DFT results

As measured, unstrained GeTe (Fm-3m) has a volume of 27.27 Å³/atom (diffraction). When α-germanium monotelluride (R3m) ((0001)-plane biaxial strain: -1%) is calculated with DFT (PBE), the mean atomic volume is 28 Å³ per atom.

We ran DFT-LDA on CsNaS (P4/nmm) (at 1.5 GPa) and found that its hole effective mass m_h* harmonically averaged over directions is 1.171 m_0.

We ran PET-OMat-S (machine-learned potential) on NiRhAl2 (P4/mmm) and found that its C44 is 111.0 GPa, its Poisson's ratio (Hill) is 0.313, its longitudinal wave speed c_L in a polycrystal is 6.223 km/s, its polycrystalline transverse sound velocity is 3.245 km/s and its θ_D^el is 461.9 K.

We ran r2SCAN meta-GGA on MoSb (P-6m2) and found that its mean density of states in a window of roughly ±0.2 eV centred on E_F is 0.430 states/eV per atom, its average band velocity magnitude at E_F is 5.607 10⁵ m/s, its direction-averaged Drude plasma frequency is 4.332 eV, its in-plane Drude plasma frequency is 4.168 eV, its Drude plasma frequency for light polarized along c is 4.644 eV and its orientation-averaged ρλ product is 15.41 10⁻¹⁶ Ω m².

We ran B3LYP on Cu3In2GaO6 (C2/m) and found that its computed energy band gap is 2.3 eV.

When ordered Sc0.5In0.5N (P-4m2) (under uniaxial strain of +2.4% in the [001] direction) is calculated with r2SCANh, the computed E_g (direct) is 2.932 eV.

We ran DFT (PBE) on TaNbCN (Pmm2) and found that its mean density of states in a window of roughly ±0.2 eV centred on E_F is 0.562 states/eV per atom and its average band velocity magnitude at E_F is 3.525 10⁵ m/s.

When Ag2Sn (Fm-3m) is calculated with r2SCAN meta-GGA, the mean atomic volume is 23 Å³ per atom.